PET-OMAD-S (machine-learned potential) run on wurtzite InSb (space group P63mc), started as Cmc21 finished: cell volume per atom = 34.6 Å3/atom [expt.: InSb (F-43m): volume = 33.98 Å³/atom (diffraction)]